r²SCAN run on Mg2PbS3 (P-3m1), (11-20) surface, 5.7 Å film finished: ionization energy = 4.6 eV
DFT-LDA run on scandium bismuth selenide Sc4BiSe3 (Pmmm), neutral selenium vacancy defect (site 1 of 2), 32-atom cell, μi = μi(pure element) (remark: doubtful: it includes the strain energy of another functional's geometry) finished: energy of formation = 4.4 eV
r²SCAN run on yttrium scandium nitride YSc2N3 (P-3m1), neutral scandium-on-yttrium antisite defect, periodic cell with 24 atoms finished: density of states N(E) averaged over approximately EF ± 0.4 eV = 0.015 states/eV per atom
r²SCAN run on O'3-sodium nickelate (C2/m) finished: lattice parameter a = 5.325 Å, b lattice parameter = 2.828 Å, unit cell dimension c = 5.537 Å, density ρ = 4.843 g/cc, average distance from each atom to its closest neighbor = 2.001 Å, lattice angle β of the conventional cell = 110.8 ° [expt.: a = 5.319, b = 2.845, c = 5.583 Å (Rietveld refinement of powder X-ray and neutron diffraction, on the paper's own axes), density 4.72 g/cm³ (monoclinic low-temperature form)]
HISS run on AgBi3Te4 (I4/mmm) finished: computed energy band gap = 0.0 eV
r2SCAN+SOC run on intermetallic WRhPt (Imm2) finished: density of states N(E) averaged over approximately EF ± 0.2 eV = 0.574 states/eV per atom, ⟨vF⟩ = 5.738 10⁵ m/s
mTASK run on sodium magnesium tin selenide Na2MgSnSe4 (I-4), (100) face, 13.8 Å thin film finished: electron affinity χ = 3.3 eV
r2SCAN+rVV10 run on cesium rubidium chromium fluoride Cs2RbCrF6 (Fm-3m) finished: average volume per atom = 19 Å^3/atom
TPSS run on tin fluoride SnF3 (Fm-3m) finished: computed energy band gap = 3.2 eV
r²SCAN run on SrBa2NSb (P4/mmm) finished: Hill-averaged shear modulus GH = 31.67 GPa, Hill Young's modulus EH = 76.40 GPa, elastic stiffness coefficient c11 = 88.11 GPa, elastic stiffness coefficient c12 = 16.61 GPa, elastic stiffness coefficient c13 = 22.81 GPa, elastic stiffness coefficient c33 = 89.66 GPa
GGA-PBEsol run on intermetallic Ca2Pd3Au (R-3m), neutral hydrogen at an interstitial site, periodic cell with 24 atoms finished: density of states N(E) averaged over approximately EF ± 0.4 eV = 0.431 states/eV per atom
r²SCAN run on intermetallic MnCo2PdNi4 (Pmmm) finished: magnetization M = 1.3 μB/atom